Computed values

At the DFT-PBEsol level, SrZrCO [P3m1, trigonal] shows a crystallographic density Dx of 4.616 g cm⁻³, an average distance from each atom to its closest neighbor of 2.153 Å, a cell length a of 3.781 Å, a c-axis lattice parameter of 6.010 Å and an average nearest-neighbor distance at the 4-coordinate Zr site of 2.177 Å. At the GFN1-xTB (tight binding) level, Si3Ge5 [Cm, monoclinic] (+1% biaxial strain in the (001) plane) shows a total energy per atom referenced to zero strain of 1.824 meV per atom and an avg. in-plane stress (+ = tension) of 1.233 GPa. At the DFT-r2SCAN level, Hf8Si7Ge [Fmmm, orthorhombic] (on the lattice of Ti8Si7Ge) shows a N(E) within ~0.4 eV of EF of 0.340 states/eV per atom. At the r2SCAN+D3(BJ) level, Mg3AsBi [Cmme, orthorhombic] (at 1 GPa) shows a N(E) within ~0.2 eV of EF of 0.234 states/eV per atom. According to MACE-MPA-0 (machine-learned potential), InAl2AsSb2 [Cm] has a ΔEf of -0.21 eV atom⁻¹. At the DFT (LDA) level, PbSi3C3Sn [P3m1, trigonal] (-1.5% uniaxial strain along [11-20]) (remark: doubtful: the cells may differ in a second way, such as a distortion that only some of them made, so their differences needn't come from the stated change) shows a N(E) within ~0.4 eV of EF of 0.199 states/eV per atom. At the HSE06@PBE level, Cd3Zn3S4Se2 [P3m1, trigonal] shows a computed E_gap of 1.53 eV. At the MACE-MPA-0+D3(BJ) (machine-learned potential) level, In4PAsSb2 [P3m1, trigonal] shows an atomic volume of 30.8 Å3/atom. At the DFT-PBEsol level, Fe2GeS4 [Fd-3m] (+1.6% biaxial strain in the (001) plane, other dimensions held) shows an average distance from each atom to its closest neighbor of 2.280 Å, a min. S–1NN distance of 2.257 Å and a first-shell S bond distance (max.) of 2.421 Å. At the DFT-PBE level, Ta2WAl9 [Fmmm, orthorhombic] shows an atomic volume of 15.7 Å3/atom. According to DFT (LDA), CdSb4Te7 [P-3m1] has an atomic volume of 30.5 Å3/atom. At the DFT-PBEsol level, LiFeS2 [C2/m] shows a cell length a of 5.835 Å, a lattice parameter b of 3.382 Å, a c-axis lattice parameter of 5.575 Å, a crystallographic density Dx of 3.830 g cm⁻³, an average distance from each atom to its closest neighbor of 2.334 Å and an angle between the a and c axes of the conventional cell of 90.10 deg. According to DFT-PBEsol, Zr2InC [P63/mmc] (on the lattice of Ti2InC) has an average distance from each atom to its closest neighbor of 2.356 Å and an average nearest-neighbor distance at the 3-coordinate Zr site of 2.173 Å. When KTaO3 (Pm-3m) is measured, the electron mass is 0.8 m_e (perovskite, density-of-states, Seebeck coefficient). At the SCAN level, KTaO3 [Pm-3m, cubic] shows an electron effective mass of 0.41 m_0. According to vdW-DF-cx, Mg2Mn3AlS8 [R-3m] has a net magnetic moment μ of 0.45 Bohr magnetons per atom. At the DFT-PBEsol level, AuIn [P4/mmm, tetragonal] (+3% uniaxial strain along [001]) (remark: without LO-TO splitting) shows an ω_max(Γ) of 94 cm-1. According to DFT-PBE, CuZnS2 [Pmc21, orthorhombic] has a computed E_gap of 0.00 eV. When unstrained AlN (P63mc) is measured, the volume is 10.43 Å³/atom (diffraction). According to PET-MAD-S 1.6 (machine-learned potential), B1 AlN (+0.8% biaxial strain in the (111) plane) has an atomic volume of 8.4 Å3/atom. According to PBE+D3(BJ), NbWMo2S8 [P3m1, trigonal] (+2.25% biaxial strain in the (0001) plane, other dimensions held) has a total energy per atom referenced to zero strain of 14.23 meV per atom and an avg. in-plane stress (+ = tension) of 5.770 GPa. At the revTPSS level, Sn2HfNbO6 [P4/mmm, tetragonal] shows a N(E) within ~0.2 eV of EF of 0.326 states/eV per atom. According to WC, Na2La2Ti3O10 [I4/mmm, tetragonal] (at 8 GPa) has an electron effective mass of 0.55 m_0. At the PBE+U level, MgCrB3O7 [Cmme, orthorhombic] shows a net magnetic moment μ of 0.00 Bohr magnetons per atom. According to AM05, InGaPAs [Pmm2, orthorhombic] (+2.4% uniaxial strain along [010]) has a computed E_gap of 0.20 eV. According to DFT-PBE, a two-dimensional (2D) nanosheet of WMoS4 (+1.5% uniaxial strain in its plane, at right angles to a shortest lattice vector) has a computed direct band gap of 1.746 eV.